Simulation summary

crystal; symmetry; experiment; method; cell volume per atom [Å^3/atom]
Ru2BiO7; #24; -; r²SCAN; 13
MnCoNiAl; F-43m; -; r²SCAN; 12
HgRb2O; #8; -; r²SCAN+rVV10; 31
Al4NiHf; #63; -; r²SCAN; 16
Zn4Co3; #139; -; r²SCAN; 12
KZn2Br5; P21/m; -; r²SCAN+rVV10; 30
mercury(II) sulfide (HgS); #136; HgS (F-43m): volume = 25.05 Å³/atom (diffraction); r²SCAN+rVV10; 27
LaSeO3F; #14; -; r²SCAN; 15
PuMgNaCl6; #163; -; r²SCAN+rVV10; 26
CaMg3Si3O10; P-1; -; r²SCAN; 11
HfTiP; P-62m; -; r²SCAN; 16
Au12Ge; Im-3; -; r²SCAN; 18
Ag3Ca10Sr; #225; -; r²SCAN; 38
GaSm3C; #221; -; r²SCAN; 25
AlMoV2; #123; -; r²SCAN; 15
TiPd2Zn2In; P-3m1; -; r²SCAN; 16
Rh3DyC; #221; -; r²SCAN; 14
GaTi6Ge; #187; -; r²SCAN; 16
ZnRh5Sc6; #71; -; r²SCAN; 17
Pa2LiCs3Se6; #12; -; r²SCAN+rVV10; 33
C15H12ClN3O5; P21; -; r²SCAN+rVV10; 10
Nb2SiTe4; #14; -; r²SCAN+rVV10; 26
Bi2TmO4Br; #123; volume = 16.95 Å³/atom (diffraction); r²SCAN; 17
P4O7S; P-1; -; r²SCAN+rVV10; 15
AlGa3Ca3; #12; -; r²SCAN; 24
ZrTlKBr6; #163; -; r²SCAN+rVV10; 36
Ti3Zr; #63; -; r²SCAN; 19
ThNiF6; #225; -; r²SCAN+U; 19
Pt3Sc2; #43; -; r²SCAN; 17
PaPb2Cs3Se6; #12; -; r²SCAN+rVV10; 34
C13H17NO3; Cc; -; r²SCAN+rVV10; 9
PdFeYSi2; #119; -; r²SCAN; 16